crystal, symmetry, system, functional, remark, result, experiment
Mn3P, "I-4, tetragonal", "(100)-oriented surface, 8.8 Å thick", HSE06, -, magnetic moment per atom 2.42 μ_B/atom, -
Hg3SSe2, "Cmc2_1, orthorhombic", "(100)-oriented surface, 19.2 Å thick", N12-SX, doubtful: it includes the strain energy of another functional's geometry, surface energy σ 0.07 J/m^2, -
SrBiO2Br, "P2_1/m, monoclinic", "(110)-oriented surface, 10.8 Å thick", HSE06, -, EA 2.37 eV, -
MgTi2Pd4Zn, "R-3m, rhombohedral", "neutral Ti vacancy, periodic cell with 32 atoms", r2SCAN, -, average outward movement of the atoms coordinating the defect site 0.003 Å; maximum displacement of a host atom from its unrelaxed position 0.303 Å, -
TiNbWAl9, "Cm, monoclinic", -, PBEsol, -, D(E) averaged from about 0.4 eV below to about 0.4 eV above EF 0.274 states/eV per atom, -
B2 RuAl, Pm-3m, "Sb substituting for Ru, 1 in 16", PBEsol, -, substitution energy E_sub 1.46 eV, -
bowieite (Rh2S3), -, "O on the S site (site 1 of 2), site fraction 1/24", HSE06, doubtful: it includes the strain energy of another functional's geometry, substitution energy E_sub 0.44 eV, -
RuWO5, "Amm2, orthorhombic", "neutral Ru vacancy, 28-site supercell, all Δμ = 0 relative to the elemental phases", r2SCAN-L, doubtful: it includes the strain energy of another functional's geometry, defect formation energy 3.94 eV, -
KH2MnPO5, Pmn21, "(100) surface, 8.5 Å film", r2SCAN, not the ground state, EA 2.09 eV, -
Sr4BiBr5, C2/m, -, PBEsol, -, formation enthalpy -1.94 eV atom⁻¹, -
ZrS2, "Fd-3m, cubic", "(001)-oriented surface, 10.3 Å thick", r2SCAN, -, ionization energy 6.12 eV, "ZrS2 (P-3m1): ionisation energy = 6.9 eV (single crystal, (001) face, photoemission threshold)"
RuSn2, "I4/mcm, tetragonal", "Au on the Ru site, site fraction 1/8", SevenNet-l3i5 (machine-learned potential), -, substitution energy E_sub 0.55 eV, -
MgTiZn2, "P4/mmm, tetragonal", "neutral Ti on the Zn site, periodic cell with 32 atoms", TM, -, D(E) averaged from about 0.4 eV below to about 0.4 eV above EF 0.671 states/eV per atom, -
Co2PtNi2Al5, -, "thin film exposing the (101) face, thickness ≈ 8 Å, indices referred to the ordered cell, Si substituted for the outermost Al", HSEsol, -, magnetic moment per atom 0.34 μ_B/atom, -
LaNi2SnP, "P4/nmm, tetragonal", "(100)-oriented surface, 8.5 Å thick", r2SCAN, -, mean nearest-neighbour (NN) spacing 2.498 Å; z_max − z_min of the slab's atomic positions 7.124 Å; shortest interatomic distance d_min 2.188 Å, -
TiNbCo4Ag2, P-4m2, "neutral Co vacancy (next to 4 Ag, 4 Co and 4 Nb), 32-atom cell, from the pure elements", MACE-MPA-0 (machine-learned potential), -, defect formation energy 1.39 eV, -